DFT results

| compound | space group | system | theory | remark | highest Γ-point phonon frequency [cm^-1] | measured |
|---|---|---|---|---|---|---|
| BaTiO3 | Amm2 | +3% uniaxial strain along [010] | DFT (PBEsol) | without LO-TO splitting | 533 | unstrained BaTiO3 (Amm2): highest zone-centre phonon = 532 cm⁻¹ (Raman scattering) |
| Si3C | R3m | - | PET-OMAD-S (machine-learned potential) | without LO-TO splitting | 721 | - |
| hexagonal-diamond germanium | P63/mmc | +2.4% uniaxial strain along [11-20] | DFT (PBEsol) | without LO-TO splitting | 283 | unstrained Ge (4-layer polytype, P63/mmc): highest zone-centre phonon = 299 cm⁻¹ (powder, Raman) |
| ordered Ba0.5Sr0.5Si2 | P2/m | - | PET-MAD-S 1.6 (machine-learned potential) | without LO-TO splitting | 410 | - |
| CrWO6 | P21 | - | PET-OMat-S (machine-learned potential) | without LO-TO splitting | 1022 | - |
| BiAlO3 | R32 | - | r2SCAN meta-GGA | without LO-TO splitting | 628 | - |
| ordered Ge1.5Si1.5N4 | P-6 | +2.4% biaxial strain in the (0001) plane | DFT (PBEsol) | without LO-TO splitting | 931 | - |
| MgHgS2 | R3m | - | vdW-DF-cx | without LO-TO splitting | 338 | - |
| Ta2PbBa3O9 | P-3m1 | - | MACE-MPA-0 (machine-learned potential) | without LO-TO splitting | 764 | - |
| Ti3BaO6 | P4/mmm | - | MACE-MPA-0 (machine-learned potential) | without LO-TO splitting | 728 | - |
| Sn3Se2Te | P-3m1 | -0.75% biaxial strain in the (0001) plane | SevenNet-0 (machine-learned potential) | without LO-TO splitting | 162 | - |
| Mo2S2SeTe | P3m1 | +1% biaxial strain in the (0001) plane | r²SCAN+rVV10 | without LO-TO splitting | 430 | - |
| CsCl-type ruthenium monosilicide | Pm-3m | - | DFT (PBE) | without LO-TO splitting | 221 | - |
| Pb2ZnCuO6 | R3 | - | MACE-MPA-0 (machine-learned potential) | without LO-TO splitting | 496 | - |
| ordered ZnS0.5Te0.5 | R3m | - | DFT (PBEsol) | without LO-TO splitting | 298 | - |
| Pb2CaMoO6 | Fm-3m | - | PET-OMAD-S (machine-learned potential) | without LO-TO splitting | 824 | - |
| SnSi3 | P3m1 | - | GFN1-xTB (tight binding) | without LO-TO splitting | 448 | - |
| WIr2TaO8 | Cmm2 | - | PET-OMAD-S (machine-learned potential) | doubtful: it relaxed to a cell whose proportions differ from the given one's by over 8%; without LO-TO splitting | 845 | - |
| In2Ba3O5F2 | I4/mmm | - | PET-OMAD-S (machine-learned potential) | without LO-TO splitting | 668 | - |
| Al3Ti2C4 | P63/mmc | - | MACE-MPA-0 (machine-learned potential) | without LO-TO splitting | 835 | - |
| rock-salt tin telluride | - | +1.5% biaxial strain in the (001) plane | DFT (PBEsol) | without LO-TO splitting | 32 | unstrained SnTe (rock salt, Fm-3m): zone-centre TO phonon = 3.2 meV (4 K) |
| TiGeC2 | P63mc | +0.8% biaxial strain in the (0001) plane | DFT-LDA | without LO-TO splitting | 764 | - |
| CuSiN2 | P-6m2 | - | DFT-LDA | without LO-TO splitting | 836 | - |
| ordered Mg0.8Zn0.2O | I4/mmm | - | MACE-MPA-0 (machine-learned potential) | without LO-TO splitting | 558 | - |
| rock-salt titanium nitride | Fm-3m | -3.6% uniaxial strain along [111], other dimensions held | DFT (PBE) | without LO-TO splitting | 551 | - |
| LiCs2SbI6 | Fm-3m | - | DFT (PBEsol) | without LO-TO splitting | 202 | - |
| BiSbSTe2 | R3m | - | MACE-MPA-0+D3(BJ) (machine-learned potential) | without LO-TO splitting | 221 | - |
| InScYN3 | P3m1 | +1.6% biaxial strain in the (10-10) plane, other dimensions held | DFT (PBEsol) | without LO-TO splitting | 566 | - |
| Cd4S2SeTe | Pm | - | Stillinger-Weber (force field) | without LO-TO splitting | 355 | - |
| Cs2SiF6 (cesium hexafluorosilicate) | Fm-3m | at 10 GPa | DFT (PBEsol) | without LO-TO splitting | 737 | Cs2SiF6 (Fm-3m) at ambient pressure: highest zone-centre phonon = 723 cm⁻¹ (powder, infrared absorption in Nujol mull) |
| hcp ruthenium | P63/mmc | +3.38% shear strain between [0001] and [1-100] | GFN1-xTB (tight binding) | without LO-TO splitting | 209 | - |
| Ti2CaBaO6 | Fm-3m | - | PET-OMAD-S (machine-learned potential) | without LO-TO splitting | 798 | - |